First-principles data

| Crystal | Space group | Case | Functional | Remark | Atomic volume [Å³/atom] | experiment |
|---|---|---|---|---|---|---|
| rhombohedral ZrTa4C5 | R-3m, #166 | +3% biaxial strain in the (0001) plane | PET-OMAD-S (machine-learned potential) | - | 12 | - |
| monoclinic In4S3Te3 | C2/m, #12 | +1% biaxial strain in the (100) plane | rVV10 | - | 29 | - |
| IrPt3Ge2Si2 | Pm | +2% biaxial strain in the (001) plane | PET-MAD-S 1.6 (machine-learned potential) | - | 16 | - |
| FePb2TaO6 | Fm-3m | -3% uniaxial strain along [001] | GGA-PBE | not the ground state | 13 | - |
| SnSiO4 | F-43m | - | GGA-PBE | - | 23 | - |
| HfWO5 | I4mm | - | r²SCAN | - | 19 | - |
| tetragonal SrMnIn2 | I4/mmm, #139 | - | MACE-MPA-0 (machine-learned potential) | not the ground state | 27 | - |
| monoclinic Mg5ZnO6 | C2/m, #12 | -1.2% biaxial strain in the (001) plane | rigid-ion Morse (force field) | - | 9 | - |
| trigonal AsAl3B2N6 | P3m1, #156 | - | GGA-PBE | - | 10 | - |
| orthorhombic GaVS4 | Cmmm, #65 | - | GGA-PBEsol | - | 18 | - |
| Pb5Ge2Si5 | P3m1 | - | MACE-MPA-0 (machine-learned potential) | - | 28 | - |
| rhombohedral In5GaAlN7 | R3m, #160 | - | GFN1-xTB (tight binding) | - | 16 | - |
| orthorhombic W2Ag | Fmmm, #69 | -1.5% uniaxial strain along [100] | GGA-PBE | - | 17 | - |
| orthorhombic CrRe11B4 | Amm2, #38 | - | GGA-PBE | - | 12 | - |
| tetragonal RuO2 (ruthenium dioxide) | I4_1/amd, #141 | - | MACE-MPA-0 (machine-learned potential) | - | 13 | RuO2 (P42/mnm): volume = 10.46 Å³/atom (diffraction) |
| rhombohedral ScAlO3 (scandium aluminate) | R32, #155 | +2% biaxial strain in the (0001) plane | rigid-ion Morse (force field) | - | 10 | unstrained ScAlO3 (Pnma): volume = 9.30 Å³/atom (293 K, diffraction) |